DFT results

Within r2SCAN meta-GGA, Mg6SiO8 (space group Fm-3m) is found to have an electron effective mass of 0.39 m_e.
L12 Ni3Ge ((111)-plane biaxial strain: -1.5%) was studied in r2SCAN meta-GGA (remark: without LO-TO splitting), where its highest zone-center phonon equals 318 cm-1.
YGaAs2 (space group P-4m2) was studied in GGA-PBEsol, where its lowest optical phonon at the zone centre (negative if imaginary) equals 38.09 cm⁻¹.
TiIrCuAl6 (space group P4mm) was studied in GGA-PBEsol, where its density of states within about 0.2 eV of the Fermi level equals 0.402 states/eV per atom, its shear modulus (Hill average) equals 54.24 GPa, its Young's modulus (Hill average) equals 138.9 GPa, its elastic constant C11 equals 213.4 GPa, its elastic constant C12 equals 18.36 GPa and its elastic constant C13 equals 76.62 GPa.
ordered CdSe0.125Te0.875 (space group P-42m) was studied in N12, where its hole mass (harmonic mean over directions) equals 0.141 m_e.
Within EAM (force field), hcp Ag (space group P6_3/mmc) is found to have a volume of 17 Å³/atom. Measurements on it find a volume of 17.81 Å³/atom (diffraction).
Y2Ga2AlBAs6 (space group C2) was studied in r2SCAN meta-GGA, where its hole mass (harmonic mean over directions) equals 2.347 m_e and its highest zone-centre vibration of the computed cell equals 482.6 cm⁻¹.
Within MACE-MPA-0 (machine-learned potential), Mg6Hf2ZrIn3 (space group C2/m) (at 2 GPa) is found to have a lowest optical phonon at the zone centre (negative if imaginary) of 70.52 cm⁻¹.
Within rev-vdW-DF2, HfNCl (space group Pmmn) (remark: without LO-TO splitting) is found to have a highest zone-center phonon of 680 cm-1. When HfNCl (R-3m) is measured, the highest zone-centre phonon is 633 cm⁻¹ (Raman spectroscopy).
Within SevenNet-l3i5 (machine-learned potential), YCuNiB2C (space group I-4m2) is found to have a shear modulus (Hill average) of 51.49 GPa, a Young's modulus (Hill average) of 139.4 GPa, an elastic constant C11 of 211.0 GPa, an elastic constant C12 of 122.7 GPa, an elastic constant C13 of 125.4 GPa and an elastic constant C33 of 266.5 GPa.
Within r2SCAN meta-GGA, zinc-blende Si0.5Ge0.5 is found to have a bulk modulus of 85 GPa.
Within GGA-PBEsol, HgSO4 (space group Pmn2_1) (remark: without LO-TO splitting) is found to have a highest zone-center phonon of 1110 cm-1.